First-principles data

Compound	Symmetry	System	Method	Remark	Result	expt.
Co2MgLi6O7	P-31m	non-spin-polarized	DFT-r2SCAN	-	volume 9 Å³ per atom	-
InCu2Er	Fm-3m	-	DFT-r2SCAN	-	crystal density 9.73 g cm⁻³; formation energy ΔEcp relative to the most competing phases 31 meV per atom; Fermi-level density of states 0.32 per eV per atom	-
GdNaK2F6	Fm-3m	-	DFT-r2SCAN	-	bulk modulus B 37 GPa	-
TmLuAu2	Fm-3m	-	DFT-PBE	4f moments left out	magnetization M 0.0 μ_B/atom	-
KNbC3N3	P-6m2	-	DFT-r2SCAN	-	crystal density 2.49 g cm⁻³; formation energy ΔEcp relative to the most competing phases 681 meV per atom; E_coh per atom 5.43 eV atom⁻¹; Fermi-level density of states 0.14 per eV per atom	-
IrThGe3	I4mm	-	DFT-r2SCAN	-	crystal density 10.91 g cm⁻³; E_coh per atom 5.59 eV atom⁻¹; Fermi-level density of states 0.32 per eV per atom	-
Co5Y4	Amm2	-	DFT-PBE	-	crystal density 6.34 g cm⁻³; formation energy ΔEcp relative to the most competing phases 19 meV per atom; E_coh per atom 4.83 eV atom⁻¹; Fermi-level density of states 0.90 per eV per atom	-
OsW	P-6m2	-	DFT-PBE	-	magnetization M 0.0 μ_B/atom	-
TiNa2S3	C2/m	-	DFT-HSE06	-	volume 20 Å³ per atom	-
UO3H	Pna21	-	DFT-HSE06	-	computed minimum direct band gap 3.72 eV	-
CrMgK2F6	Cmmm	-	DFT-HSE06	-	redshift of the HSE06 gap Eg upon FM alignment of the moments 0.66 eV; FM-state bandgap (HSE06) 3.50 eV	-
NaAu2Al	P63/mmc	-	DFT-r2SCAN	-	magnetization M 0.0 μ_B/atom	-
V2Mo3C5	P63/mmc	-	DFT-PBE	-	magnetization M 0.0 μ_B/atom	-
Au3AgO4	C2/m	-	vdW-DF3-opt2	-	magnetization M 0.0 μ_B/atom	-
GaTaB2O6	R-3	-	DFT-r2SCAN	-	r2SCAN-calculated ε_inf 4.07	-
USi	Imma	-	DFT-PBE	-	computed bandgap 0.0 eV	-
LiRhSe2	R3m	-	DFT-r2SCAN	-	volume 20 Å³ per atom	-
CdSr2P2	Cmc21	-	DFT-r2SCAN	-	enthalpy of formation -1.1 eV atom⁻¹	-
BaTeO3	P21/m	-	AFQMC on cohesion (against r²SCAN)	-	AFQMC correction to the cohesive energy -0.05 eV atom⁻¹	-
NiMnRe2Si2	Ama2	-	DFT-r2SCAN	-	shear modulus G 150 GPa; modulus of elasticity 385 GPa	-
Sn3PbCs4	Cc	-	DFT-HSE06	-	computed bandgap 1.4 eV	-
TlSe-type InTlS2	-	-	DFT-r2SCAN	-	volume 26 Å³ per atom	InTlS2 (P63/mmc): volume = 23.63 Å³/atom (diffraction)
Ti6ZnGe	Fm-3m	-	DFT-r2SCAN	-	magnetization M 0.0 μ_B/atom	-
PtRhGd2	Fm-3m	-	DFT-r2SCAN	-	computed bandgap 0.0 eV	-